formula	space group	system	theory	remark	result	expt.
Ta3NbC4	Fmm2	on the lattice of NbW3C4	r2SCAN+rVV10	-	DOS within ~0.2 eV of E_F 0.706 states/eV per atom	-
Hg4S3Se	P3m1, no. 156	-	Stillinger-Weber (force field)	-	bulk modulus 64 GPa	-
TiAg2Al	Fm-3m, no. 225	on the lattice of TiCu2Al	SOGGA	-	DOS within ~0.2 eV of E_F 0.518 states/eV per atom; ⟨v_F⟩ 4.540 10⁵ m/s; G_H 66.01 GPa; aggregate Young's modulus Y (VRH) 184.7 GPa; single-crystal elastic constant C11 320.9 GPa; single-crystal elastic constant C12 295.3 GPa	-
WPd3Cu2	P4/mmm, no. 123	+2% biaxial strain in the (001) plane	PBEsol	-	volume per atom 13.7 Å^3/atom	-
Li2Ta2SeTe3	P3m1, no. 156	at 1 GPa	HSE06	-	CBM effective mass 0.40 mₑ	-
V7Rh6	R-3m, no. 166	-	SevenNet-0 (machine-learned potential)	-	frequency of the lowest Γ-point optical mode (negative values denote imaginary frequencies) 47.45 cm⁻¹	-
MgHg4S5	P3m1, no. 156	-	N12	doubtful: the gap is so narrow that the bands may be crossed or inverted	calculated E_gap 0.12 eV	-
IrSbS	P21/c, no. 14	-	PBEsol	-	E_f -0.51 eV/atom	-
TiWAl6	C2/m, no. 12	+1% uniaxial strain along [100]	PBEsol	-	DOS within ~0.2 eV of E_F 0.237 states/eV per atom; elastic strain energy 1.114 meV atom⁻¹; uniaxial stress (tension positive) 2.389 GPa	-
Co8Pt	I4/mmm	-	PBEsol	-	volume per atom 11.0 Å^3/atom	-
HfAl8	I4/mmm, no. 139	-	r2SCAN+D3(BJ)	-	DOS within ~0.2 eV of E_F 0.421 states/eV per atom	-
SnSb2Te4	R-3m, no. 166	at 6 GPa	HSEsol	-	calculated E_gap 0.00 eV	-
Ge3TeSeS4	-	free-standing 2D crystal, on the lattice of Sn3TeSeS4	LDA	doubtful	electron affinity χ 6.02 eV	-
VPO5	P42/mbc	+2% uniaxial strain along [001], other dimensions held	r²SCAN	-	static dielectric constant κ 11.2	-
Mn6CN2	P-31m, no. 162	at 10 GPa	HSE06	doubtful	volume per atom 10.6 Å^3/atom	-
AgSnSb	P3m1, no. 156	+1% biaxial strain in the (0001) plane	PET-OMAD-S (machine-learned potential)	-	volume per atom 24.3 Å^3/atom	-
Sn3Si2GeN8	Cm, no. 8	at 10 GPa	PET-OMAD-S (machine-learned potential)	-	volume per atom 10.5 Å^3/atom	-
ScAlGe	Cmcm, no. 63	-	r²SCAN	-	E_f -0.65 eV/atom	-
MgZnS2	P-4m2, no. 115	+1.5% biaxial strain in the (001) plane, other dimensions held	PBEsol	-	frequency of the lowest Γ-point optical mode (negative values denote imaginary frequencies) 101.6 cm⁻¹; one-third of the trace of the high-frequency dielectric tensor 5.026; n_avg (long-wavelength limit, mean over directions) 2.242; refractive index difference n_e − n_o -0.041	-
MoCu3Al6	P3m1	-	SevenNet-0 (machine-learned potential)	-	volume per atom 15.4 Å^3/atom	-
tantalum phosphide (TaP)	I41md, no. 109	-	PBEsol	-	volume per atom 15.4 Å^3/atom	-
Nb2Mn3Co	R-3m, no. 166	-	LDA	-	calculated E_gap 0.00 eV	-
C2I4O2Pt2	C2/c, no. 15	+0.8% biaxial strain in the (010) plane	rVV10	-	volume per atom 28.4 Å^3/atom	-
Lu2Cu2SrPbS6	Amm2	-1.5% uniaxial strain along [100]	HISS	doubtful	CBM effective mass 0.60 mₑ	-
dhcp aluminum	-	+0.75% biaxial strain in the (0001) plane	PBEsol	-	volume per atom 16.4 Å^3/atom	unstrained Al (Fm-3m): volume = 16.41 Å³/atom (diffraction)
Cs2AgBiBr6	Fm-3m	at 3 GPa	r2SCAN+D3(BJ)	-	hole eff. mass (directional harmonic avg.) 0.318 mₑ	-
zinc metagermanate ilmenite	-	+0.75% shear strain between [0001] and [1-100]	AK13	doubtful	hole eff. mass (directional harmonic avg.) 2.329 mₑ	-
SnPt2SSe5	P3m1	-	HSE06+D3	-	unit-cell edge length a 3.708 angstrom; cell length c 16.84 angstrom; density 7.753 g/cm3; avg. NN distance r_NN 2.537 angstrom; shortest Se nearest-neighbour distance 2.482 angstrom; maximum first-shell bond length around selenium 2.675 angstrom	-
Mg5Ir6Al	Immm, no. 71	-	r²SCAN	-	bulk modulus 169 GPa	-
CoMn	P3m1, no. 156	-2.4% biaxial strain in the (10-10) plane	r2SCAN-L	-	magnetization M 0.73 Bohr magnetons per atom	-
Pt3Pd4	R3, no. 146	-	r2SCAN+rVV10	-	volume per atom 14.8 Å^3/atom	-
Co2Si3Ge	Pn-3m, no. 224	-	r²SCAN	-	unit-cell edge length a 5.378 angstrom; density 5.867 g/cm3; avg. NN distance r_NN 2.329 angstrom	-